Calculated properties

BAsO3 (Fdd2) / r2SCAN / volume 17.6 Å³ per atom
CaAc2GeO6 (R-3, No. 148) / HSE06 / volume 13.6 Å³ per atom
SrLaTiO4 (C2/m, No. 12) / r2SCAN / volume 13.8 Å³ per atom
RbAg2F6 (Aea2) / r2SCAN / volume 15.9 Å³ per atom
BaTc2As2 (I4/mmm, No. 139) / r2SCAN / volume 22.0 Å³ per atom
CsFeCrTe3 (Cmcm, No. 63) / r²SCAN+rVV10 / volume 31.3 Å³ per atom
VOBr (Pmmn, No. 59) / r²SCAN+rVV10 / volume 17.9 Å³ per atom [lab value: volume 17.92 Å³/atom (diffraction)]
Tm2Pd3Si5 (Ibam, No. 72) / PBE / volume 16.9 Å³ per atom
WO2Cl2 (Pnma) / PBE / volume 23.9 Å³ per atom
PtGeS (R3, No. 146) / r2SCAN / volume 17.1 Å³ per atom
Mn3InO4 (P-43m, No. 215) / r2SCAN / volume 13.9 Å³ per atom
MgBeSiO4 (I-4, No. 82) / PBE / volume 10.5 Å³ per atom